DFT results

Within HSE06, the (100) surface of BeP2 [P21/c] (7.9 Å film) is found to have a computed smallest direct gap of 1.949 eV.

aluminum niobate(010) surface [P2_12_12, #18] (thickness t = 9.9 Å) was studied in GGA-PBEsol, where its electron affinity equals 4.25 eV.

Within TM, La on the Zr site in C15 ZrCo2 [Fd-3m, #227] (sublattice concentration 1/8) (remark: doubtful: it includes the strain energy of another functional's geometry) is found to have a substitution energy of 1.47 eV.

Ni3 Rh1(111) surface [Pm-3m, #221] (thickness t = 4.1 Å) was studied in GGA-PBEsol, where its surface energy equals 2.18 J/m2.

The (10-10) surface of ScRu3Sn2 [P-3m1] (3.9 Å film) was studied in r²SCAN, where its work function equals 3.11 eV.

Hg on the Na site in Cs1 K1 Na2 Te2 [C2/m, #12] (sublattice concentration 1/8) was studied in GGA-PBEsol (remark: doubtful: the moment doesn't fit the electron count, so bands are partly filled on this k-mesh), where its net spin moment of the cell equals 0.554 μB and its largest spin moment on one atom equals 0.098 μB.

Within RS-DDH, a neutral Ce-site vacancy in ceria (CeO2) (48 atoms/cell) is found to have a computed widest gap near the Fermi level of 1.888 eV, a computed gap between filled and empty levels of 0.573 eV, a net spin moment of the cell of 4 μB and a largest spin moment on one atom of 0.462 μB. Measurements on undoped CeO2 (fluorite, Fm-3m) find a band gap of 3.23 eV (diffuse reflectance).

Within r²SCAN, a neutral O-site vacancy in cubic quadruple perovskite LaMn7O12 (40 atoms/cell) is found to have a mean outward shift of the defect site's first shell of neighbours of -0.027 Å and a largest shift of a host atom of 0.154 Å.

Within GGA-PBEsol, vanadium on the Ge site in α-germanium telluride [R3m, #160] (sublattice concentration 1/16) is found to have a net spin moment of the cell of 3 μB and a largest spin moment on one atom of 2.530 μB.

Mg on the In site in Cu3Au-type Pt3In (sublattice concentration 1/8) was studied in TM (remark: doubtful: it includes the strain energy of another functional's geometry), where its substitution energy equals -0.42 eV.

Within HISS, Mg1 N4 W1 Zn2 [I-42m, #121] is found to have a computed smallest direct gap of 4.235 eV.

Bi4 Cs3 Rb1 Sn4 [Cm, #8] was studied in SCAN+rVV10 (remark: doubtful: it includes the strain energy of another functional's geometry), where its energy of mixing from CsSnBi and RbSnBi in the P63mc structure equals 1.126 meV/atom.

Within r²SCAN, In on the Pb site in Hg1 Pb2 Sr4 [R-3m, #166] (sublattice concentration 1/8) (remark: doubtful) is found to have a net spin moment of the cell of 0.997 μB.

La5Si2Te [Fmmm] was studied in GGA-PBEsol, where its density of states within about 0.4 eV of the Fermi level equals 1.210 states/eV per atom.

Within LDA, cubic Pu3Ga (remark: not the ground state) is found to have an energy of formation of -0.26 eV/atom. In the lab, it shows a formation enthalpy of -158.2 kJ/mol (solution calorimetry).

Mo on the vanadium site in A15 V3Ge [Pm-3n, #223] (Mo doping level: 8.33%) was studied in HSE06, where its density of states within about 0.4 eV of the Fermi level equals 0.788 states/eV per atom.